Crystal  Space group  Case  Theory  Remark  Result  experiment
orthorhombic Al5Ru6Ta  Cmmm, #65  -  MACE-MPA-0 (machine-learned potential)  -  compression modulus 219 GPa  -
trigonal TaSn2Sc3Ca3O14  P321, #150  -  hybrid DFT (HSE06)  -  volume per atom 14 Å³ per atom  -
monoclinic Ni3Fe7  C2/m, #12  +2% [001] uniaxial strain, lateral dimensions fixed  PBEsol+DMFT  -  maximum long-time d-shell magnetic moment in the paramagnetic phase 1.721 μB; largest instantaneous d-shell magnetic moment 2.341 μB; quasiparticle mass enhancement factor m*/mb 3.719  -
triclinic C8H12O4  P-1, #2  -  HSE06+D3  -  calculated VBM–CBM gap 5.0 eV  -
tetragonal RhLa3S2  I4/mmm, #139  -  hybrid DFT (HSE06)  -  softest optical mode frequency at q = 0 (negative if unstable) 55.79 cm-1  -
orthorhombic ZnMg2Se2Te  Cmc21, #36  -  DFT (r2SCAN)  -  E_f -1.1 eV atom⁻¹  -
rhombohedral Zn2Cd3Se4Te  R3m, #160  -  Stillinger-Weber (force field)  -  softest optical mode frequency at q = 0 (negative if unstable) 36.36 cm-1  -
ScTiCo2  P4/mmm  -  hybrid DFT (HSE06)  doubtful  density of states N(E) averaged over approximately EF ± 0.2 eV 0.237 states/eV per atom; spin polarization P close to the Fermi level 64.33 %; largest local spin magnetic moment μ_spin 1.457 μB  -
La2Pd4GaAl3  P-4m2  -3.6% uniaxial strain along [001]  MS-PBEl  doubtful  density of states N(E) averaged over approximately EF ± 0.2 eV 0.588 states/eV per atom; strain-induced change in total energy 4.685 meV/atom  -
In3AlN2P2  Cm  on the lattice of In3AlN2As2  hybrid DFT (HSE06)  -  calculated VBM–CBM gap 0.0 eV  -
cubic CdNi4Y  F-43m, #216  -  SCAN+rVV10  -  density of states N(E) averaged over approximately EF ± 0.2 eV 0.647 states/eV per atom  -
monoclinic NbAlLu2O7  Cm, #8  under biaxial strain of -0.8% in the (001) plane  DFT (r2SCAN)  -  maximum first-shell Al–neighbour separation r_max 1.805 Å; strain perpendicular to the (001) plane 0.840 %  -
rocksalt SnSe  -  under biaxial strain of +1.5% in the (111) plane  DFT (r2SCAN)  -  calculated VBM–CBM gap 0.0 eV  unstrained SnSe (orthorhombic GeS type, Pnma): band gap 0.9 eV
monoclinic CuBr2  C2/m, #12  -  GFN1-xTB (tight binding)  doubtful: it relaxed to a cell whose proportions differ from the given one's by over 8%  volume per atom 24 Å³ per atom  volume 25.58 Å³/atom (293 K, diffraction)
Ti4GaC2O  P-6m2  -  RPA@r2SCAN  -  E_f -1.3 eV atom⁻¹  -
CrCoS2Br2  -  freestanding sheet, +2% uniaxial strain along the shortest lattice vector  DFT-PBEsol  -  in-plane strain perpendicular to the loading direction -0.176 %  -
monoclinic BiSr2SbO4BrCl  Pm, #6  at p = 4 GPa  TPSS  -  mh* (harmonic average over directions) 1.342 mₑ  -
orthorhombic Sc8AsPBi6  Immm, #71  under biaxial strain of -0.5% in the (100) plane  DFT (r2SCAN)  -  density of states N(E) averaged over approximately EF ± 0.4 eV 0.211 states/eV per atom; strain-induced change in total energy 0.599 meV/atom; mean in-plane stress σ∥ (positive = tensile) -0.675 GPa  -
orthorhombic ordered W0.5Mo0.5S2  Cmm2, #35  -  PBEsol+DMFT  -  calculated VBM–CBM gap 1.0 eV  W0.5Mo0.5S2 (alloy, P63/mmc): band gap 1.4 eV (photoluminescence at ambient conditions)
tetragonal CdPt2Sc  P4/mmm, #123  -  PET-MAD-S 1.6 (machine-learned potential)  -  volume per atom 17 Å³ per atom  -
monoclinic Al3SiCP2N  Pm, #6  -  DFT-PBEsol  -  volume per atom 15 Å³ per atom  -
InSiTe3  -  freestanding sheet, biaxial strain ε∥ = -1.5%  hybrid DFT (HSE06)  -  valence band maximum below the vacuum level 5.6 eV  -
cubic Bi4Pb3  P-43m, #215  at p = 2 GPa  SCAN  -  density of states N(E) averaged over approximately EF ± 0.2 eV 0.330 states/eV per atom  -
C17H15NO4  P1  -1% biaxial strain in the (001) plane  r2SCAN+D3(BJ)  -  mean in-plane stress σ∥ (positive = tensile) -0.135 GPa  -
Mo16AgAu  C2/m  -1.6% uniaxial strain along [100]  DFT (r2SCAN)  -  calculated VBM–CBM gap 0.0 eV  -
hexagonal AuTa4C2As  P-6m2, #187  under biaxial strain of +0.8% in the (0001) plane  DFT (r2SCAN)  -  strain perpendicular to the (0001) plane -0.650 %  -
cubic Sn3As4  P-43m, #215  -  WC  -  calculated lowest direct band-gap energy E_dir 0.488 eV  -
FeRh2Zn  P4/mmm  -  DFT-PBEsol  -  compression modulus 215 GPa  -
monoclinic Pb3STeSe  C2/m, #12  biaxially strained by +2.4% in the (100) plane, cell otherwise fixed  MACE-MPA-0 (machine-learned potential)  -  strain-induced change in total energy 8.346 meV/atom; mean in-plane stress σ∥ (positive = tensile) 1.606 GPa  -
orthorhombic Sn4AuK3  Pmmn, #59  -  DFT (r2SCAN)  -  volume per atom 36 Å³ per atom  -
LaBiS  P4/nmm  -  DFT-PBEsol  -  mass density 7.797 g/cm3; nearest-neighbor distance averaged over all atoms 2.895 Å; cell length a 4.249 Å; cell length c 8.963 Å; mean bond length between the Bi site and its 2 nearest neighbours 3.005 Å  -
tetragonal Ga4PAsSb2  I-42m, #121  -  evGW0@r2SCAN  -  calculated VBM–CBM gap 1.2 eV  -